AgAlGaS3Br [#8], (1,1) superlattice
functional: PET-OMAD-S (machine-learned potential)
elastic Debye temperature θ_D: 240.4 K

ordered Ba0.5Sr0.5SnN2 [#82], (1,1) superlattice
functional: PET-OMat-S (machine-learned potential)
elastic Debye temperature θ_D: 299.2 K

WRu3Al2 [Cmmm]
functional: PET-MAD-S 1.6 (machine-learned potential)
elastic Debye temperature θ_D: 455.1 K

PdTeSe [#156], (1,1) superlattice
functional: optB88-vdW
elastic Debye temperature θ_D: 198.9 K
experiment: PdTeSe (alloy, CdI2-type 1T, Se/Te disordered, P-3m1): Debye temperature = 213 K (calorimetric, specific heat)